PdPtNi2 (P4mm) / PBE / total magnetic moment per atom 0.47 μB/atom
wurtzite GaN (P6_3mc), uniaxial ε_[1-100] = +2.4%, ε_⊥ = 0 / GFN1-xTB (tight binding) / E_strained − E_unstrained 3.951 meV per atom / σ (uniaxial, tension positive) 4.004 GPa
TiNb2N3 (I4/mmm), on the lattice of HfNb2N3 / r2SCAN / average nearest-neighbor distance 2.178 Å / average distance from the Ti site to its 6 nearest neighbors 2.188 Å
PtCu2Al (P2/m) / PBE / average distance from the Pt site to its 12 nearest neighbors 2.684 Å
AgHTa2O6 (R3) / PBEsol / theoretical direct gap E_g,dir 2.343 eV
NaLaZr2O6 (P4/mmm) / r2SCAN / theoretical E_gap 3.70 eV
NaICl2 (R-3m) / SCAN / ΔH_f -1.06 eV atom⁻¹
ordered MgS0.875Se0.125 (P3m1), uniaxial ε_[0001] = +1%, ε_⊥ = 0 / PBEsol / electron effective mass 0.24 m_e
Sr2TaSnO6 (P4/mmm) / MACE-MPA-0 (machine-learned potential) / wavenumber of the lowest-lying optical phonon at the Brillouin zone centre (negative if imaginary) 11.60 cm-1
Pt2Ni2GeSi3 (Pm), +1% biaxial strain in the (100) plane / PBE / atomic volume 14.3 Å³ per atom
ordered Hf0.5Zr0.5O2 (Pc), (001) plane strained biaxially by +1.5% / PET-OMat-S+D3(BJ) (machine-learned potential) / E_strained − E_unstrained 6.378 meV per atom / mean biaxial stress (tension positive) 5.815 GPa
LuCr4Mn3O12 (Im-3) / PBE+U / cell length a 7.460 Å
Ga2AlSb3 (I-4m2), -2% biaxial strain in the (001) plane / MACE-MPA-0 (machine-learned potential) (remark: without LO-TO splitting) / ω_max(Γ) 297 cm-1
Ca2TiSnO6 (P4/mmm) / PBE / ΔH_f -2.58 eV atom⁻¹
SnCdSSe, nanosheet, both in-plane lattice constants changed by -0.8% / LDA (remark: doubtful) / IP 4.49 eV
TiCr3Al2C2 (P3m1), -1.2% uniaxial strain along [11-20] / PBEsol / cell length a 2.860 Å / cell parameter along the c axis 12.86 Å / D_calc 5.171 g/cm^3 / average nearest-neighbor distance 2.129 Å / d_min(Al–first shell) 2.632 Å / largest Al–ligand distance in the first coordination shell 2.860 Å
MnP-type FeAs (Pnma) / LDA / total magnetic moment per atom 0.00 μB/atom
Tl3Br2I (P-6m2), +0.5% uniaxial strain along [0001] / HSE06@PBE / theoretical E_gap 2.20 eV
KLiSnN2 (P-4m2), (100) plane strained biaxially by -1% / PBEsol (remark: doubtful: the pseudopotential, basis or grid may have caused an error; without LO-TO splitting) / ω_max(Γ) 563 cm-1
Ni3Ag3Sn2 (Pmm2) / LDA / DOS near E_F (about ±0.2 eV) 0.614 states/eV per atom
YTiO3 (R3c) / SevenNet-l3i5 (machine-learned potential) / K_0 141 GPa [lab value: YTiO3 (orthorhombic perovskite (GdFeO3 type), Pnma): bulk modulus = 163 GPa (295 K, synchrotron powder XRD in diamond-anvil cell)]
rutile SnO2 (P42/mnm), at 8 GPa / PBE / atomic volume 12.4 Å³ per atom [lab value: SnO2 (P42/mnm) at ambient pressure: volume = 11.92 Å³/atom (diffraction)]
Sb2S3 (P-3m1) / LDA / atomic volume 23.5 Å³ per atom [lab value: Sb2S3 (Pnma): volume = 24.25 Å³/atom (173 K, diffraction)]
RuCo5 (P2/m), +1% uniaxial strain along [010] / PBE / total magnetic moment per atom 1.40 μB/atom